1. Zn2La (space group Imma), (010) biaxial strain, ε = +1.5%: PET-MAD-S 1.6 (machine-learned potential) average volume per atom 22.3 Å^3/atom; vs measured: unstrained Zn2La (Imma): volume = 23.00 Å³/atom (diffraction)
2. Ni3IrTi4 (space group R-3m), (0001) biaxial strain, ε = +1.6%: optB88-vdW electronic density of states near the Fermi level (within about 0.2 eV) 1.313 states/eV per atom